Simulation summary

Q: What does BEEF-vdW give for Mn5Si3-type Zr5Si3 in P63/mcm?
A: The volume is 19.3 Å3/atom.
In experiments on Zr5Si3 (P63/mcm), the volume is 18.71 Å³/atom (diffraction).

Task: estimate the r²SCAN-L result for NbRh3 in Pm-3m.
Answer: lattice parameter a 3.889 angstrom
Measurements on NbRh3 (Pm-3m) find a = 3.857 Å (diffraction).

Q: What does optB88-vdW give for bismuth zinc oxyborate in Pba2?
A: The ΔH$_{f}$ is -1.98 eV/atom.

Task: estimate the optB86b-vdW result for antifluorite disodium oxide.
Answer: volume 14.2 Å3/atom
Measurements on it find a volume of 14.25 Å³/atom (diffraction).

Q: What does revTPSS give for CsCuS$_{6}$ in P-1 (remark: it relaxed far from the starting structure)?
A: The ΔH$_{f}$ is -0.31 eV/atom.

Q: What does HSE06 give for ZrSnS3 in Pnma (remark: without LO-TO splitting)?
A: The highest optical phonon frequency at Γ is 340 cm-1.
Measurements on it find a highest zone-centre phonon of 331.5 cm⁻¹ (single crystal, 5 K, Raman).

Task: estimate the r²SCAN result for russellite BWO.
Answer: lattice parameter a 5.481 angstrom, lattice parameter b 16.582 angstrom and c 5.497 angstrom
Experiment gives it a = 5.434, b = 16.432, c = 5.456 Å (296 K, diffraction, on the paper's own axes).

Q: What does LDA give for brownmillerite-type Sr$_{2}$Co$_{2}$O$_{5}$ in Ima2?
A: The site-resolved spin magnetic moment of Co is 1.65 μB and the site-resolved spin magnetic moment of O is 0.17 μB.
As measured, it has an ordered moment of 3.12 μB (for Co, give or take 0.13, the larger of two, on the octahedral site, at 10 K, by neutron diffraction, on a powder).

Task: estimate the AM05 result for NaCrSi$_{2}$O$_{6}$ in C2/c.
Answer: c$_{33}$ 275 GPa, c$_{44}$ 67.2 GPa and c$_{66}$ 94.1 GPa

Task: estimate the revPBE+D3 result for YNiSi$_{3}$ in Cmmm.
Answer: lattice parameter a 3.864 angstrom, lattice parameter b 20.813 angstrom and c 3.874 angstrom
Experimentally, it has a = 3.93, b = 21.021, c = 3.96 Å (single crystal, single-crystal X-ray diffraction, on the paper's own axes).

Q: What does rev-vdW-DF2 give for LaNi in Cmcm?
A: The ΔH$_{f}$ is -0.36 eV/atom.
When it is measured, the formation enthalpy is -49.6 kJ/mol (CrB type).

Task: estimate the r²SCAN result for STGS in P321.
Answer: lattice parameter a 8.306 angstrom and c 5.079 angstrom
In the lab, it shows a = 8.293, c = 5.077 Å (single crystal, single-crystal X-ray diffraction).